Calculated properties

Mg2SnGeAs4 [I-4] / SOGGA11-X (remark: doubtful: it includes the strain energy of another functional's geometry) / E_mix (ref. MgGeAs2 and MgSnAs2, both I-42d): 4.148 meV atom⁻¹
BaAgO2 [Cmmm] / r2SCAN / V/N: 17 Å3/atom
Hf2CP [P63/mmc] / r²SCAN-L / computed band gap: 0.0 eV
TlTeO3F [P21/m] / PBEsol / computed band gap: 1.4 eV
SrLaPSe [R3m] / LDA (remark: doubtful) / ε∞ (isotropic average): 8.780 / n∞ (orientational average): 2.963
NbTa2 [Fd-3m] / HSE06 / incompressibility: 198 GPa
LiIr2 [Fd-3m] / HSE06 / V/N: 16 Å3/atom
Te2P2S [R-3m] / BEEF-vdW / lowest optical-branch frequency at the BZ center (negative for an imaginary mode): -67.69 1/cm
Rb2AlH5 [P4/mmm] / SCAN / V/N: 17 Å3/atom
NaAgGa2Te4 [I-4], -2.25% biaxial strain parallel to (001) / PBEsol / V/N: 31 Å3/atom
Sr2CAs2ClBr [Cm], under uniaxial strain of -1% in the [010] direction / r2SCAN / V/N: 30 Å3/atom
ZrPd2In [Fm-3m] / HSE06 / V/N: 18 Å3/atom
LiCaBi [P63mc] / PBEsol (remark: doubtful) / ε∞ (isotropic average): 8.748 / κl,avg (300 K): 3.641 W/m·K / lattice thermal conductivity κ⊥ (normal to c) at 300 K: 3.846 W/m·K / lattice thermal conductivity in the c direction at 300 K: 3.229 W/m·K / average lattice thermal conductivity of the isotopically pure crystal at 300 K: 3.667 W/m·K / n∞ (orientational average): 2.958
MgSnS2 [P3m1] / PBEsol / V/N: 24 Å3/atom
Ti2IrNi3 [R-3m] / PBEsol / lowest optical-branch frequency at the BZ center (negative for an imaginary mode): -71.38 1/cm
kotulskite (PdTe) [P63/mmc] / rev-vdW-DF2 / V/N: 22 Å3/atom; vs lab value: volume 21.17 Å³/atom (diffraction)
Pt2Cu3Ni3 [Fmmm] / EAM (force field) / incompressibility: 190 GPa
Rb2NaGaI4 [P2/m] / PBEsol / V/N: 40 Å3/atom
Li2AgCl3 [Immm] / r²SCAN0 / computed minimum vertical band gap: 5.669 eV
Mg2CdZnTe4 [P-4m2] / PBEsol (remark: doubtful: two programs disagree under PBEsol) / birefringence Δn (ne − no): -0.048
InAlSTe [Pm] / PBEsol / transverse sound velocity vt of the polycrystalline aggregate: 1.927 km/s / elastic-constant Debye temperature TD: 216.2 K
SrSn2Sb2 [R-3m], on the lattice of SrAl2Sb2 / r2SCAN / mean nearest-neighbor separation: 2.895 angstrom / average of the 4 shortest interatomic distances from the Sn site: 2.852 angstrom
Ti4AlN2S [P-6m2], in the Ti4AlC2S lattice / WC / density of states N(E) averaged over approximately EF ± 0.2 eV: 0.541 states/eV per atom
trinickel aluminide [Fm-3m] / LDA (remark: without LO-TO splitting) / maximum zone-center phonon frequency (no LO-TO splitting): 341 1/cm